Simulation summary

PBE predicts that the (001) surface of IrSi (space group P213) (9.5 Å film) (remark: doubtful: it includes the strain energy of another functional's geometry) has an E_surf of 1.28 J/m^2. LDA predicts that the (11-20) surface of CoPt (space group R-3m) (6.6 Å film) has a net magnetization of 1.12 μ_B/atom. PBE gives the (001) surface of NiAsSe (space group P2₁3, cubic) (slab thickness = 11.8 Å) a DOS within ~0.2 eV of E_F of 0.493 states/eV per atom. MACE-MPA-0 (machine-learned potential) gives a Cd atom occupying an Al lattice site in CuZn₂AlSe₄ (space group I-42m, tetragonal) (sublattice concentration 1/4) a substitutional energy of 1.02 eV. PBE+D3(BJ) predicts that the (11-20) surface of BeZn₃S₃Se (space group R3m, rhombohedral) (slab thickness = 9.4 Å) has a CBM depth below vacuum of 3.36 eV. HSE06@PBE gives ordered PbS₀.₅Se₀.₅ (space group C2/m, monoclinic) a theoretical energy band gap of 0.47 eV. In experiments on PbS0.5Se0.5 (alloy, Fm-3m), the band gap is 0.33 eV (300 K). PBE predicts that Sb₃Se₈ (space group R-3, rhombohedral) (remark: doubtful: it relaxed to a cell whose proportions differ from the given one's by over 8%) has an average volume per atom of 29.1 Å³ per atom. revPBE gives an Ag atom occupying a Zn lattice site (site 3 of 4) in ordered Mg₀.₁₂₅Zn₀.₈₇₅O (space group Amm2, orthorhombic) (sublattice concentration 1/14) a total spin moment m_s of the cell of 1 Bohr magnetons and a largest atomic spin magnetic moment of 0.286 Bohr magnetons. MACE-MPA-0 (machine-learned potential) predicts that Al₃P₂As (space group C222, orthorhombic) has a G_VRH of 42.32 GPa and a Young's modulus (Voigt–Reuss–Hill average) of 110.3 GPa. PBEsol gives CdMgZn₂O₄ (space group Amm2, orthorhombic) (remark: doubtful) an ε_s of 9.5. MACE-MPA-0 (machine-learned potential) gives a Ru atom occupying a Nb lattice site in VNbS₄ (space group P-6m2, hexagonal) (sublattice concentration 1/4) (remark: doubtful: it includes the strain energy of another functional's geometry) a substitutional energy of 1.48 eV. WC gives the (0001) surface of ScCd₃ (space group P6₃/mmc, hexagonal) (slab thickness = 4.8 Å) a DOS within ~0.2 eV of E_F of 1.241 states/eV per atom.